- C, sheet: HSE06 hybrid DFT (remark: doubtful) workfunction 4.27 eV
- LaGa2 (P6/mmm): GGA-PBEsol heat of formation -0.71 eV atom⁻¹; vs experiment: formation enthalpy -207.6 kJ/mol, or -0.7172 eV/atom (298 K, direct synthesis calorimetry)
- ferroelectric LiTaO3 (11-20) (R3c, rhombohedral), 10.2 Å thick film: DFT-LDA valence band maximum below the vacuum level 7.24 eV
- NaN3 (C2/m): optB86b-vdW calculated E_g^dir 4.368 eV
- rock-salt YBi (001), 12.5 Å thick film: r2SCAN meta-GGA workfunction 3.95 eV
- Hg1 In2 (100) (I4/mmm, tetragonal), 5.1 Å thick film: GGA-PBEsol workfunction 4.02 eV
- Mo1 S1 Se1 (Cm, monoclinic): rev-vdW-DF2 m_e* 0.63 mₑ
- TaSnS2Se2 (Pm), P substituting for Se (next to 2 Sn and 1 Ta), 1 in 8: r²SCAN+D3(BJ) energy of substitution 1.38 eV
- Ca1 Mg1 O2 (10-10) (R-3m, rhombohedral), 4.6 Å thick film: GGA-PBEsol CBM depth below vacuum 1.81 eV
- S1 Zn1 (R3m, rhombohedral), Sb replacing S (site 1 of 3), 1-in-12 replacement: HSE06 hybrid DFT (remark: doubtful) net spin magnetization integrated over the cell 0.000 μ_B, largest on-site spin moment 0.000 μ_B
- Fe1 Pb1 Ru2 (110) (Fm-3m, cubic), 4.4 Å thick film: GGA-PBE magnetization M 0.66 μB/atom
- cubic SrSnO3: PBE+D3(BJ) Voigt–Reuss–Hill shear modulus 90.71 GPa, VRH Young's modulus 221.9 GPa, elastic stiffness c11 267.1 GPa, elastic stiffness c12 66.88 GPa, elastic stiffness c44 84.92 GPa, Hill-averaged Poisson ratio 0.223
- Ir1 Ni3 Si4 (Pm, monoclinic), neutral Si on the Ir site, 32-atom host supercell: GGA-PBE maximum atomic displacement in the host lattice 0.108 Å
- wurtzite Si0.5Ge0.5 (11-20), slab thickness 11.9 Å, H-passivated: HSE06 hybrid DFT CBM depth below vacuum 3.08 eV
- Mo2 S6 W1, neutral Mo on the W site in a sheet, 36-atom host supercell: GGA-PBE valence band maximum below the vacuum level 5.84 eV
- Al1 Bi2 Cu12 Zn1 (P-6m2, hexagonal): GGA-PBEsol cell parameter a 5.493 Å, c 8.383 Å
- ordered Mg0.6Zn0.4O, (100)-oriented slab, ~13 Å thick ({211} of the parent cubic lattice), outermost Zn replaced by Sn: GGA-PBEsol CBM depth below vacuum 4.28 eV
- Co1 Fe1 (110) (Pm-3m, cubic), 5.9 Å thick film: r2SCAN meta-GGA workfunction 4.94 eV
- ordered Hf0.5Ti0.5O2 (I-4m2, tetragonal), neutral vacancy on the Hf sublattice, 30-atom host supercell: r²SCAN+rVV10 net spin magnetization integrated over the cell 4 μ_B, largest on-site spin moment 1.149 μ_B
- Au, (001) film, about 12 Å thick, with In for the outermost Au: r2SCAN meta-GGA D(E) averaged from about 0.2 eV below to about 0.2 eV above E_F 0.424 states/eV per atom
- Cd2 P1 S6 Sb1, neutral Sb on the Cd site in a sheet, 30-atom host supercell: GGA-PBE (remark: doubtful) workfunction 4.87 eV
- RbKTiCl6 (F-43m), neutral K-on-Rb antisite, 36-atom cell: GGA-PBEsol average outward movement of the atoms coordinating the defect site -0.023 Å, maximum atomic displacement in the host lattice 0.025 Å
- ordered GaSe0.75S0.25 (P3m1, trigonal), I replacing Se (site 1 of 3), doped with 8.33% iodine: DFT-LDA (remark: doubtful) net spin magnetization integrated over the cell 0.000 μ_B, largest on-site spin moment 0.000 μ_B
- ordered CdSe0.8Te0.2 (Cm, monoclinic), Bi replacing Cd (next to 4 Se), 1-in-15 replacement: GGA-PBEsol energy of substitution 1.89 eV
- ZrTi3Si4 (Pm): GGA-PBEsol cell parameter a 5.055 Å, length of lattice vector b 3.660 Å, c 6.595 Å
- Al2 F9 Fe1 (P-3m1, trigonal), Sn replacing Al, doped with 16.7% tin: GGA-PBE (remark: doubtful: the result may have an error that comes from the set-up or the analysis) calculated widest DOS gap near the Fermi level E_F 2.039 eV
- La1 Te3, P replacing Te (5-fold site) in a sheet, 1-in-24 replacement: GGA-PBE D(E) averaged from about 0.4 eV below to about 0.4 eV above E_F 0.325 states/eV per atom
- ordered Ta0.75Nb0.25C (I4/mmm, tetragonal), neutral vacancy on the Ta sublattice (site 2 of 2), 32 atoms per supercell, pure elements as reference: GGA-PBEsol (remark: doubtful) formation enthalpy 4.82 eV
- S2 Se2 V1 W1 (P3m1, trigonal), neutral Se on the S site (next to 3 V), 24-atom host supercell: PBE+D3(BJ) D(E) averaged from about 0.4 eV below to about 0.4 eV above E_F 0.292 states/eV per atom, spin polarisation of the electronic states near the Fermi level -17.75 %, net spin magnetization integrated over the cell 3.246 μ_B, largest on-site spin moment 0.675 μ_B
- monoclinic GaAlO3 (100), 6.0 Å thick film: HSE06@PBE CBM depth below vacuum 3.76 eV
- CdZnO2 (R3m), neutral Zn interstitial, 28-atom cell, from the pure elements: r2SCAN meta-GGA formation enthalpy 1.11 eV
- NbPt2 (Immm), (001) surface, 16.9 Å film: GGA-PBEsol surface energy 2.58 J/m²